| compound | symmetry | case | experiment | functional | remark | result |
|---|---|---|---|---|---|---|
| hexagonal GST225 | - | sheared by +1.5% between the [11̄00] and [0001] axes | - | LDA | doubtful: the k-mesh, or the interpolation on it, may be too coarse | DOS within ~0.2 eV of E_F 0.115 states/eV per atom |
| silicon(IV) selenide | P3̄m1, No. 164 | using the SiS₂ cell parameters | - | optB88-vdW | - | Voigt–Reuss–Hill shear modulus 45.76 GPa; Hill Young's modulus E_H 119.0 GPa; single-crystal elastic constant C11 251.3 GPa; single-crystal elastic constant C12 85.63 GPa; single-crystal elastic constant C13 43.56 GPa; single-crystal elastic constant C33 120.0 GPa |
| stannite CZGeSe | I4̄2m, No. 121 | uniaxial [110] strain of +1% | - | PET-OMAD-S (machine-learned potential) | - | strain-induced change in total energy 0.464 meV atom⁻¹; longitudinal stress in uniaxial tension (+) or compression (−) 0.707 GPa |
| CdZnHgBeS₄ | Cm, No. 8 | - | - | r²SCAN | - | heat of formation -0.8 eV atom⁻¹ |
| Ti2Fe3Al | P4/mmm | +3% uniaxial strain along [001] | - | EAM (force field) | - | volume 14 Å^3/atom |
| Ga₃InPNAs₂ | Pmm2, No. 25 | - | - | PBEsol | - | DOS within ~0.2 eV of E_F 0.067 states/eV per atom |
| Ga₂AlZn₃Hf | C2/m, No. 12 | C2/m chemical order, 67% hetero-pairs | - | PBEsol | - | volume 17 Å^3/atom |
| ordered TiTe₀.₅Se₀.₅ | P6̄m2, No. 187 | using the Zr₂TeSe cell parameters | - | BEEF-vdW | - | DOS within ~0.2 eV of E_F 0.779 states/eV per atom; average band velocity magnitude at E_F 1.995 10⁵ m/s |
| Mn₅PbS₆ | P3m1, No. 156 | - | - | PBEsol | - | heat of formation -0.3 eV atom⁻¹ |
| AgBGe₄N₄ | P4̄3m, No. 215 | - | - | PET-OMAD-S (machine-learned potential) | without LO-TO splitting | highest phonon wavenumber at q = 0 (without LO–TO splitting) 1054 cm^-1 |
| Li2CdSiS2Se2 | Pm | - | - | BEEF-vdW | - | m_e* 0.25 m0 |
| V₄N | Pm3̄m, No. 221 | - | - | HSE06 | doubtful: it includes the strain energy of another functional's geometry | heat of formation -0.5 eV atom⁻¹ |
| Ga2AlAs3 | I-4m2 | - | - | LDA | - | volume 22 Å^3/atom |
| V3Al2C2N3 | R3m | -1% biaxial strain in the (10-10) plane | - | r²SCAN | - | c-axis lattice parameter 35.59 Å; volumetric mass density 5.292 g/cm^3; mean distance to the closest neighbouring atom 2.019 Å; d_min(C–first shell) 2.008 Å; maximum first-shell bond length around carbon 2.068 Å; perpendicular strain ε_⊥ along the (101̄0) normal 0.549 % |
| silver sesquioxide | Fdd2, No. 43 | sheared by +2.25% between the [010] and [001] axes | - | HSE06 | - | mean distance to the closest neighbouring atom 1.960 Å; d_min(Ag–first shell) 1.938 Å; maximum first-shell bond length around silver 2.043 Å |
| Ge₇C | Pmm2, No. 25 | under biaxial strain of +1% in the (010) plane | - | HSE06 | - | DOS within ~0.2 eV of E_F 0.017 states/eV per atom |
| β-gallium monoselenide | - | uniaxial [0001] strain of -1% | unstrained GaSe (P63/mmc): smallest direct gap 1.97 eV (powder, diffuse reflectance) | LDA (VWN) | - | calculated smallest direct gap 0.723 eV |
| Zn₃BeSe₂Te₂ | Pmm2, No. 25 | - | - | AM05 | - | m_e* 0.13 m0 |
| BiAgCa₂Se₄ | P2/m, No. 10 | - | - | PET-MAD-S 1.6 (machine-learned potential) | without LO-TO splitting | highest phonon wavenumber at q = 0 (without LO–TO splitting) 220 cm^-1 |
| CuBaSeF | P4/nmm, No. 129 | - | - | r2SCAN+D3(BJ) | - | heat of formation -2.2 eV atom⁻¹ |
| C22H14N2 | P21/c | at 1.5 GPa | - | HSE06+D3(BJ) | - | lowest zone-center optical phonon frequency (negative if imaginary) 46.86 cm^-1 |
| ZnMn4Se2Te3 | I-4m2 | - | - | PBEsol | - | heat of formation -0.1 eV atom⁻¹ |
| RhKGeS₄ | Imma, No. 74 | - | - | SCAN | - | calculated smallest direct gap 0.587 eV |
| LaYNi2Ge4 | Amm2 | +1.5% biaxial strain in the (001) plane, other dimensions held | - | PBEsol | - | calculated bandgap 0.0 eV |